ordered Mg0.5Cd0.25Hg0.25Te in No. 6
functional: DFT-PBEsol
mean electron effective mass: 0.11 m_e

IrZn6 in No. 225
functional: DFT-PBEsol
bulk modulus: 128 GPa

ordered In0.25Ga0.625Al0.125As in No. 156
functional: DFT-HSE06
computed band gap: 0.74 eV

GaB3As2PSb in No. 8
functional: DFT-PBEsol
formation energy: 0.13 eV/atom

ordered Mg0.5Zn0.5S0.5Se0.5 in No. 160
functional: HSEsol
computed band gap: 2.61 eV

CrB-type tantalum monoboride, under biaxial strain of +1.6% in the (001) plane, other dimensions fixed
functional: MACE-MPA-0 (machine-learned potential)
remark: without LO-TO splitting
highest zone-center phonon frequency: 534 cm-1

Ga2S2Te in I41md, +3% uniaxial strain along [100]
functional: DFT-r2SCAN
lattice constant c: 10.16 Å
density: 4.141 g/cm³
mean distance to the nearest neighbour: 2.354 Å
shortest distance from Te to its first shell of neighbours: 2.561 Å
longest distance from Te to its first shell of neighbours: 2.585 Å
mean transverse strain: -0.535 %

CaAlGaSe4 in Ama2
functional: DFT-r2SCAN
lowest optical phonon at the zone centre (negative if imaginary): 41.01 cm⁻¹
mean electronic relative permittivity: 5.712
long-wavelength refractive index (mean over directions): 2.390

BSiAsN4 in No. 146
functional: RPA@r²SCAN
formation energy: -0.46 eV/atom

Ga2Si2O7 in No. 12
functional: DFT-r2SCAN
density: 4.471 g/cm³
mean distance to the nearest neighbour: 1.673 Å
lattice constant a: 6.279 Å
lattice constant b: 8.073 Å
lattice constant c: 4.669 Å
β of the conventional cell: 105.1 °

HfPdSi in No. 62
functional: DFT-r2SCAN
volume: 16.0 Å³/atom
expt.: volume = 16.05 Å³/atom (diffraction)

CsRbNaAlH6 in No. 216, +0.5% equibiaxial strain in (001)
functional: DFT-PBEsol
volume: 14.6 Å³/atom

Cr2FeCo3Ga2C2 in No. 69
functional: DFT-r2SCAN
formation energy: -0.02 eV/atom

AuCuInGaTeSe3 in No. 1
functional: DFT-HSE06
mean electron effective mass: 0.09 m_e

Cd4ZnSeTe4 in I-4m2, -0.75% biaxial strain in the (001) plane
functional: Stillinger-Weber (force field)
remark: without LO-TO splitting
highest zone-center phonon frequency: 262 cm-1

PtIn2 in No. 225, [110], [001] shear strain component = +4.5%
functional: DFT-r2SCAN
density of states within about 0.2 eV of the Fermi level: 0.364 states/eV per atom
mean Fermi velocity: 11.74 10⁵ m/s
energy relative to the unstrained cell: 4.143 meV/atom
shear stress: 1.420 GPa